Computed values

EAM (force field) gives CoCu<sub>2</sub>Al (space group Immm) a minimum optical phonon frequency ω<sub>min</sub> at the Γ point (imaginary modes negative) of -55.54 cm⁻¹.

PBE+D3(BJ) gives Cs2RbI3 (space group I4/mmm) (-1.5% uniaxial strain along [001]) an average volume per atom of 54.0 A^3/atom.

PET-OMAD-S (machine-learned potential) predicts that MoN (space group P6<sub>3</sub>/mmc) has a minimum optical phonon frequency ω<sub>min</sub> at the Γ point (imaginary modes negative) of 117.8 cm⁻¹.

LDA gives NiSi<sub>2</sub> (space group Fm-3m) (+2.25% shear deformation between [001] and [110]) a minimum optical phonon frequency ω<sub>min</sub> at the Γ point (imaginary modes negative) of 303.4 cm⁻¹.

PET-OMAD-S (machine-learned potential) gives CSi<sub>5</sub> (space group P3m1) an average volume per atom of 16.5 A^3/atom.

vdW-DF-C09 gives wurtzite InN an average volume per atom of 16.0 A^3/atom. In the lab, it shows a volume of 15.39 Å³/atom (diffraction).

LDA predicts that ZrWS<sub>4</sub> (space group P-6m2) (remark: doubtful: it includes the strain energy of another functional's geometry) has a formation enthalpy of -1.19 eV atom⁻¹.

PBEsol predicts that Mn<sub>6</sub>GaSn (space group P-6m2) (non-spin-polarized) has an average volume per atom of 12.0 A^3/atom.

PBE gives Ti<sub>8</sub>Co<sub>7</sub>Al<sub>15</sub> (space group Imm2) a net magnetization of 0.00 μB per atom.

PBEsol predicts that RuIrCo (space group P3m1) (biaxial ε<sub>∥</sub> = -0.75%, (0001) plane) has an average DOS within approximately ±0.4 eV of the Fermi level of 1.181 states/eV per atom, a max. atomic spin moment m<sub>s</sub> of 1.296 Bohr magnetons, a strain energy per atom of 3.555 meV per atom and an avg. in-plane stress (+ = tension) of -5.905 GPa.

PBE gives SnSi2O6 (space group C2) a direction-averaged hole mass m<sub>h</sub> (harmonic mean) of 2.853 m_0.

r²SCAN predicts that LaScS3 (space group P3m1) has a m<sub>e</sub>* of 1.56 m_0.

PBEsol gives GaAlP<sub>2</sub> (space group R3m) (biaxial ε<sub>∥</sub> = -0.75%, (11-20) plane) a strain perpendicular to the (11-20) plane of 0.469 %.

PW91 predicts that B2 HfRu (space group Pm-3m) (-3% biaxial strain in the (110) plane) has an average volume per atom of 16.5 A^3/atom. In the lab, unstrained HfRu (Pm-3m) shows a volume of 16.90 Å³/atom (diffraction).

optB88-vdW predicts that SnSiO<sub>4</sub> (space group P-3m1) has an average volume per atom of 22.9 A^3/atom.

r²SCAN gives filled skutterudite EuRu<sub>4</sub>P<sub>12</sub> a max. atomic spin moment m<sub>s</sub> of 6.652 Bohr magnetons.

PBEsol predicts that Hf<sub>5</sub>ZrN<sub>6</sub> (space group C2/m) (biaxial ε<sub>∥</sub> = -3%, (001) plane) has a unit-cell parameter a of 5.347 Å, a unit cell dimension b of 9.267 Å, a length of lattice vector c of 5.626 Å, a crystal density of 13.40 g cm⁻³, a mean nearest-neighbour (NN) spacing of 2.207 Å and a minimum distance from Zr to its nearest neighbors of 2.257 Å.

GLLB-SC gives ZnSiN<sub>2</sub> (space group P3m1) (biaxial ε<sub>∥</sub> = +2.4%, (0001) plane) a computed band-gap energy of 1.57 eV.

PBE gives MgZnO<sub>2</sub> (space group R3m) (biaxial ε<sub>∥</sub> = +1%, (10-10) plane) a length of lattice vector c of 16.07 Å, a crystal density of 4.072 g cm⁻³, a mean nearest-neighbour (NN) spacing of 1.998 Å, a minimum distance from Mg to its nearest neighbors of 1.989 Å, a d<sub>max</sub> from Mg to its first coordination shell of 2.003 Å and a strain perpendicular to the (10-10) plane of -0.960 %.

PBEsol predicts that ScAl3N4 (space group Cm) has a m<sub>e</sub>* of 0.31 m_0.

PBEsol predicts that SrCaTi<sub>2</sub>O<sub>6</sub> (space group I-42m) (biaxial ε<sub>∥</sub> = -2.4%, (001) plane) has a computed band-gap energy of 2.35 eV.

PET-OMat-S (machine-learned potential) gives PtAgCuAl (space group Pmmm) a minimum optical phonon frequency ω<sub>min</sub> at the Γ point (imaginary modes negative) of 80.25 cm⁻¹.

PBEsol gives Mn<sub>2</sub>PtNi<sub>5</sub> (space group Cmmm) (uniaxial strain ε = -1% along [100]) a net magnetization of 1.15 μB per atom.

PBEsol predicts that AuSbS<sub>2</sub> (space group P3m1) (under an applied pressure of 1 GPa) has a unit-cell parameter a of 4.435 Å, a length of lattice vector c of 5.800 Å, a crystal density of 6.434 g cm⁻³, a mean nearest-neighbour (NN) spacing of 2.435 Å, a minimum distance from S to its nearest neighbors of 2.434 Å and a d<sub>max</sub> from S to its first coordination shell of 2.616 Å.

HSE06@PBE gives Mg2HgSeTe2 (space group I-4m2) (+3.6% biaxial strain in the (001) plane) a computed band-gap energy of 1.50 eV.

HSE06@PBE gives LaLuO3 (space group P21/m) a computed band-gap energy of 5.88 eV. In experiments on LaLuO3 (Pnma), the optical gap is 5.6 eV (at an unstated temperature, on a single crystal).

PBEsol gives CuAl2-type AgIn<sub>2</sub> (remark: doubtful: it includes the strain energy of another functional's geometry) a formation enthalpy of -0.04 eV atom⁻¹.

PBEsol predicts that RhNiAl2 (space group P4/mmm) (-3.6% biaxial strain in the (001) plane) (remark: without LO-TO splitting) has a highest Γ-point phonon frequency of 378 cm⁻¹.

PBE predicts that CdZnO2 (space group P3m1) (+4.5% biaxial strain in the (0001) plane) has a strain energy per atom of 22.69 meV per atom and an avg. in-plane stress (+ = tension) of 5.361 GPa.

MACE-MPA-0 (machine-learned potential) predicts that CeYIr<sub>6</sub>B<sub>4</sub> (space group P6/mmm) (remark: without LO-TO splitting) has a highest Γ-point phonon frequency of 740 cm⁻¹.

SCAN gives B<sub>6</sub>O (space group R-3m) (uniaxial strain ε = -1.5% along [0001]) an average volume per atom of 7.2 A^3/atom. In the lab, unstrained B6O (R-3m) shows a volume of 7.34 Å³/atom (diffraction).

HSE06 predicts that a sheet of MnBi2Te4 (+0.8% biaxial strain in its plane) (remark: doubtful: the step to a band edge, which was taken from another method's bands, may not hold here) has a computed band-gap energy of 1.51 eV.